First-principles data

Ag2MgSiS4 [Pc] by r2SCAN+rVV10, harmonic → min ω_opt(Γ) (r2SCAN, < 0 if imaginary) 32 cm-1, ω_max(Γ) (r2SCAN, no LO-TO splitting) 525 cm-1, minimum r2SCAN phonon frequency at cell-doubling zone-boundary points (negative if imaginary) 29 cm-1, largest imaginary phonon frequency (r2SCAN, given as negative, 0 if none) 0 cm-1, r²SCAN maximum phonon frequency ω_max 545 cm-1, ⟨ωph⟩ (r2SCAN) 228 cm-1
Zn15CoW8O32 [P1] by r2SCAN+U (remark: the magnetic order is undecided) → magnetic moment per atom 0.05 μB/atom
Ca2Rh3 [Cmce] by r2SCAN → mean atomic volume 20.3 Å³ per atom
CaGe [Cmcm], (010) surface by r2SCAN → E_vac − EF 1.99 eV
FeCo3Ni3 [R3m] by r2SCAN → magnetic moment per atom 1.49 μB/atom
Fe9Co7 [Pm-3m] by r2SCAN → calculated energy band gap 0.00 eV
PbGe2I6 [P-31m] by r2SCAN+rVV10 → shear modulus 8 GPa, Young's modulus of elasticity 21 GPa
FePtSb4 [P2/m] by r2SCAN → mean atomic volume 22.3 Å³ per atom
GePN3 [P2_1] by HSE06 → calculated energy band gap 5.48 eV
CuMg2InSe4 (010) surface [Cm] by r2SCAN (remark: on (010), next to In and Se) → H2 dissociation barrier relative to the adsorbed molecule at the r2SCAN level 0.84 eV, dissociative adsorption barrier of gas-phase H2 (r2SCAN) 0.697 eV, H2 dissociated-state energy with the fragments next to each other (r2SCAN meta-GGA) 0.50 eV, r2SCAN saddle-point energy for H2 dissociation 0.70 eV
Mn3WS6 (11-23) surface [R3] by RPBE → Ead of H using RPBE -0.37 eV
cubic GeTe [Fm-3m] by HSEsol → mean atomic volume 25.6 Å³ per atom [experiment: volume = 26.81 Å³/atom (diffraction)]
Cu3TaTe2S2 [Cmm2] by HSE06 → calculated smallest valence-to-conduction band separation at the same k-point 2.46 eV, calculated band gap including spin-orbit coupling 1.86 eV
PtSi7O16 [C2] by r2SCAN → mean atomic volume 15.0 Å³ per atom
TaSiAs [P4/nmm] by r2SCAN → incompressibility 169 GPa
NiFeS4 [P2_1/c] by r2SCAN → mean atomic volume 14.2 Å³ per atom
HgTe [F-43m] by PBEsol → mass density 7.90 g/cm^3, E_compound − E_competing phases -145 meV per atom, DOS(EF) 0.01 per eV per atom [experiment: density = 8.079 g/cm³ (single crystal, 290 K)]
beta-ZrNI by HSE06 → calculated energy band gap 1.48 eV
PbO [P4/nmm], Va(O)^× center by r2SCAN → change in net magnetic moment per vacancy 0.00 Bohr magnetons
NbPd2Pt (116) surface [I4/mmm] by r2SCAN → E_vac − EF 4.48 eV
Mg31Ru32SbP32 [Cm] by PBEsol → heat of formation -0.65 eV per atom
LaNi2Cu3 [P6/mmm] by r2SCAN → magnetic moment per atom 0.00 μB/atom
Ga2SnTe [I-42d] by r2SCANh → mean atomic volume 29.7 Å³ per atom
ordered Ta0.2Nb0.8C [Immm] by r2SCAN → elongation of the crystal's equilibrium form 1, flatness of the Wulff construction 1.01, average surface energy γ_avg of the Wulff particle 1.598 J/m², E_form (5 nm NP) -0.482 eV per atom, sphericity (Wulff construction) 0.81